Mo2ReS5Se [Cm, no. 8] was studied in optB88-vdW, where its calculated energy band gap equals 0.0 eV.

Within LDA (VWN)+SOC, a nanosheet of PtTe [R-3m, no. 166] (2-layer) is found to have a calculated energy band gap of 0.0 eV. In the lab, bulk PtTe (R-3m) shows a band gap of 0 eV (a metal, no gap).